Computed values

Task: estimate the r2SCAN+U, with Nd³⁺ and U = 5 eV result for Ca2NdNbO6 (calcium neodymium niobium oxide) (R3, #146) (U: 5, valence: 3).
Answer: highest filled 4f level in r2SCAN+U -2.1 eV and position of the lowest unoccupied 4f level (r2SCAN+U) 5.0 eV

Task: estimate the DFT-PBE result for CeRuB2 (Pnma).
Answer: volumetric mass density 8.47 g/cc, decomposition energy (negative if stable) -37 meV atom⁻¹, cohesive energy per atom 6.48 eV/atom and density of states at the Fermi level 0.25 per eV per atom

Q: What does DFT (r2SCAN) give for NpAg2Au2 intermetallic (C2/m, #12)?
A: The E_form is -0.30 eV/atom.

Task: estimate the r2SCAN+rVV10 result for Hf2Se (hafnium selenide) (P63/mmc, #194).
Answer: net spin moment 0.00 Bohr magnetons per atom

Q: What does r2SCAN+rVV10 give for LaAgC (lanthanum silver carbide) (P21/c, #14) (treated as non-magnetic)?
A: The E_form is -0.27 eV/atom.

Q: What does DD-RSH-CAM, with the vacuum from r2SCAN+rVV10 give for Be2 Po1 Te1(11-20) surface (R3m, #160)?
A: The DD-RSH-CAM ionization potential is 5.29 eV and the electron affinity (EA) from the DD-RSH-CAM hybrid functional is 2.84 eV.

Task: estimate the DFT (r2SCAN) result for Ru2BeSi (ruthenium beryllium silicide) (Fm-3m, #225).
Answer: E_form -0.56 eV/atom

Q: What does DFT (r2SCAN) give for Fe3Al intermetallic (Fm-3m, #225)?
A: The net spin moment is 1.86 Bohr magnetons per atom.
In the lab, it shows a saturation moment per atom of 1.3 μB.

Task: estimate the r2SCAN+rVV10 result for 2H-CdI2(01-11) surface.
Answer: surface energy per unit area 0.22 J/m^2

Q: What does DFT (r2SCAN) give for half-Heusler HoAuPb?
A: The volumetric mass density is 12.26 g/cc, the decomposition energy (negative if stable) is -84 meV atom⁻¹ and the density of states at the Fermi level is 0.03 per eV per atom.

Task: estimate the learned potential, on a structure that it relaxed and DFT didn't result for Ge1 La1 Pt1 Si2(100) surface (P4/nmm, #129).
Answer: H adsorption energy from a machine-learned potential (geometry optimized with that potential, not DFT) -0.42 eV, MLIP adsorption energy of CH3 at the MLIP-relaxed geometry, without DFT relaxation 0.31 eV and H adsorption energy minus CH3 adsorption energy from a machine-learned potential (geometry optimised with that potential, not DFT) -0.73 eV

Task: estimate the DFT (r2SCAN) result for PrCd3P3 (praseodymium cadmium phosphide) (P63/mmc, #194).
Answer: cell volume per atom 24.2 Å³ per atom
Experiment gives PrCd3P3 (P63/mmc) a volume of 23.51 Å³/atom (diffraction).